According to HSE06, hexagonal Nb<sub>6</sub>FeAl<sub>2</sub> in No. 189 has a theoretical electronic band gap of 0.00 eV.
According to PBEsol, tetragonal WRu<sub>2</sub>Zn in No. 123 has a theoretical electronic band gap of 0.00 eV.
According to r2SCAN, monoclinic Sr<sub>2</sub>HfZrSb<sub>4</sub> in No. 10 (on the lattice of Ca2HfZrSb4) has a theoretical electronic band gap of 0.00 eV.
At the PBEsol level, orthorhombic CdHg<sub>3</sub>BeSe<sub>5</sub> in No. 44 shows a theoretical electronic band gap of 0.00 eV.
At the DD-r²SCANH level, Na6Si2O7 in P2/c shows a theoretical electronic band gap of 7.44 eV.
According to HISS, orthorhombic Cu<sub>3</sub>Ag in No. 25 has a theoretical electronic band gap of 0.00 eV.
According to HSE06, orthorhombic Li<sub>7</sub>Cu in No. 65 (+1.5% shear strain between [010] and [100]) (remark: doubtful: it relaxed to a cell whose proportions differ from the given one's by over 8%) has a theoretical electronic band gap of 0.00 eV.
According to HSE06, tetragonal Ta<sub>5</sub>W<sub>4</sub>Mo in No. 123 (-3% uniaxial strain along [110]) has a theoretical electronic band gap of 0.00 eV.
According to LAK, tetragonal KCuBi<sub>2</sub>O<sub>2</sub>Se<sub>2</sub> in No. 115 has a theoretical electronic band gap of 0.95 eV.
In experiments on SmSF (P4/nmm) at ambient pressure, the band gap is 2.53 eV (optical absorption edge). At the r2SCAN level, tetragonal SmSF in No. 129 (at 8 GPa) shows a theoretical electronic band gap of 0.00 eV.
According to HSE12s, hexagonal ZrMn<sub>6</sub>GaSn<sub>5</sub> in No. 187 (on the lattice of ZrMn6GaPb5) has a theoretical electronic band gap of 0.00 eV.
According to mTASK, Hf2MnS4 in C2/m has a theoretical electronic band gap of 0.00 eV.
According to HSE06, monoclinic Ge<sub>2</sub>Sn<sub>3</sub>C<sub>3</sub> in No. 6 (+1.5% uniaxial strain along [100]) has a theoretical electronic band gap of 0.00 eV.
When YTaO4 (P2/c) is measured, the band gap is 5.1 eV (powder, absorption edge and luminescence excitation). According to HSE06@PBE, monoclinic YTaO<sub>4</sub> in No. 4 has a theoretical electronic band gap of 5.03 eV.
At the PBEsol level, BaMoS4 in I41/a (+2.4% biaxial strain in the (001) plane, other dimensions held) shows a theoretical electronic band gap of 1.01 eV.
In experiments on Zr3Sn (Pm-3n), the band gap is 0 eV (A15, a metal, no gap). According to PBEsol, A15 Zr<sub>3</sub>Sn in No. 223 has a theoretical electronic band gap of 0.00 eV.
At the r2SCAN level, CaTi2O4-type Fe<sub>3</sub>O<sub>4</sub> (at 15 GPa) (remark: not the ground state) shows a theoretical electronic band gap of 0.00 eV.
According to evGW@r²SCAN, GeSiCSn in I212121 (+2% uniaxial strain along [010]) has a theoretical electronic band gap of 0.93 eV.
At the HSE06+D3(BJ) level, In2STe2 in P2/m shows a theoretical electronic band gap of 0.00 eV.
At the HSE06 level, triclinic MnTiF<sub>6</sub> in No. 2 (-2% biaxial strain in the (010) plane) shows a theoretical electronic band gap of 3.41 eV.
According to PBEsol, tetragonal CuAl<sub>2</sub>AsSe<sub>2</sub> in No. 119 (on the lattice of CuAl2PSe2) has a theoretical electronic band gap of 0.81 eV.
At the HSE06 level, Lu3CuGeS7 in P63 (at 2.5 GPa) shows a theoretical electronic band gap of 2.81 eV.
At the HSE06 level, trigonal Pb<sub>3</sub>S<sub>2</sub>Te in No. 164 (P-3m1 order with 17% unlike pairs) shows a theoretical electronic band gap of 0.78 eV.
Experimentally, BaZrO3 (Pm-3m) has a band gap of 5.0 eV (perovskite, powder, optical spectroscopy). According to MS2, cubic BaZrO<sub>3</sub> has a theoretical electronic band gap of 3.48 eV.
At the HSE06 level, AuIn3Sr4N4 in #107 (under biaxial strain of +1.5% in the (001) plane) shows a theoretical electronic band gap of 0.00 eV.
At the r2SCAN level, monoclinic Hf<sub>5</sub>Zr<sub>3</sub>Pt<sub>2</sub>Cu<sub>2</sub> in No. 8 (at 1.5 GPa) shows a theoretical electronic band gap of 0.00 eV.
According to r2SCAN, LuAgS2 in I41md (at 6 GPa) has a theoretical electronic band gap of 1.23 eV.
According to r²SCANh, triclinic Cu<sub>2</sub>Ga<sub>2</sub>SeTe<sub>3</sub> in No. 1 has a theoretical electronic band gap of 1.21 eV.
According to PBEsol+DMFT, tetragonal FePt<sub>3</sub>Mg<sub>2</sub> in No. 123 has a theoretical electronic band gap of 0.00 eV.
According to rVV10, VCdBr4 in C2/m (spins parallel) has a theoretical electronic band gap of 0.43 eV.
According to GW (G₀W₀@r²SCAN), Ga6AsSb5 in C222 has a theoretical electronic band gap of 0.90 eV.
According to LDA, trigonal Nb<sub>3</sub>TeI<sub>7</sub> in No. 156 has a theoretical electronic band gap of 0.41 eV.